| Compound | Space group | Case | Method | Remark | V/N [Å³ per atom] | experiment |
|---|---|---|---|---|---|---|
| triclinic Na3LuBrCl5 | P1 | - | PET-MAD-S 1.6 (machine-learned potential) | - | 27 | - |
| orthorhombic Nb5Pd | Cmmm | - | HSE06 hybrid DFT | - | 17 | - |
| RhGaS | Pmn21 | +1% uniaxial strain along [010] | PET-MAD-S 1.6 (machine-learned potential) | - | 16 | - |
| L12 ScAl3 | Pm-3m | - | TM | - | 17 | - |
| CaMg6Y | P4/mmm | - | DFT (PBEsol) | - | 26 | - |
| trigonal Mg8Te7O | P3m1 | - | DFT (PBEsol) | - | 29 | - |
| monoclinic CuInTe2 (copper indium telluride) | Cm | - | HSEsol | - | 29 | CuInTe2 (I-42d): volume = 29.33 Å³/atom (diffraction) |
| hexagonal Ti3Fe2Ga3 | P-62m | - | r2SCAN+rVV10 | - | 14 | - |
| monoclinic Fe5Ga | C2/m | uniaxial strain ∥ [010]: +0.8% | PET-OMat-S (machine-learned potential) | - | 12 | - |
| tetragonal WCuAl2 | I4/mmm | - | DFT-LDA | - | 14 | - |
| hexagonal Sc3Si | P6_3/mmc | - | DFT (PBEsol) | - | 19 | - |
| tetragonal Nb3Ni2 | I4/mmm | - | r2SCAN+rVV10 | - | 15 | - |
| YNaSe2 | P-3m1 | - | DFT (PBEsol) | - | 25 | - |
| rhombohedral Au2InSn | R3m | - | HSE06 hybrid DFT | - | 23 | - |
| SrAgO2 | P4/mmm | +1.6% uniaxial strain along [001] | HSE06 hybrid DFT | - | 15 | - |
| tetragonal Ba2CdWO6 | I4/m | - | DFT-LDA | - | 14 | - |
| rhombohedral Al2NP | R3m | at 10 GPa | HSE06 hybrid DFT | - | 14 | - |
| orthorhombic GeSi3 | Pmma | uniaxial strain ∥ [100]: -1% | DFT-LDA | - | 20 | - |
| orthorhombic MgLu3O | Pmmm | - | r2SCAN+D3(BJ) | - | 21 | - |
| orthorhombic lanthanum tantalate | - | (100) biaxial strain, ε = -3% | HSE06 hybrid DFT | - | 13 | unstrained LaTaO4 (Cmc21): volume = 13.61 Å³/atom (diffraction) |
| trigonal Na2ThAs2 | P-3m1 | (11-20) biaxial strain, ε = +2.4% | r2SCAN meta-GGA | - | 27 | - |
| HfTaPd10 | C2/m | - | vdW-DF-cx | - | 15 | - |
| tetragonal ScInN2 | P-4m2 | - | WC | - | 15 | - |
| orthorhombic Y2Fe4Si3Ge | Amm2 | (001) biaxial strain, ε = -2.4% | DFT (PBEsol) | - | 14 | - |
| TeO2F2 | P4/mmm | - | r2SCAN+rVV10 | - | 18 | - |
| tetragonal Ta2W2Ir | I4/mmm | - | PET-OMat-S (machine-learned potential) | - | 17 | - |
| tetragonal BeMg3S4 | I-42m | - | MS-B86bl | - | 21 | - |
| monoclinic SnCl3 | C2/m | at 6 GPa | PBEsol+D3 | doubtful: the cells may differ in a second way, such as a distortion that only some of them made, so their differences needn't come from the stated change | 22 | - |
| orthorhombic In3GaP3As | Amm2 | (001) biaxial strain, ε = +2% | DFT (PBEsol) | - | 25 | - |
| K | Im-3m | +2% biaxial strain in the (001) plane | optPBE-vdW | - | 72 | unstrained K (Im-3m): volume = 75.62 Å³/atom (diffraction) |
| Ta2VCN2 | Pm | - | HSE06 hybrid DFT | - | 11 | - |
| tetragonal AgCuCdSnS4 | I-4 | - | DFT (PBEsol) | - | 22 | - |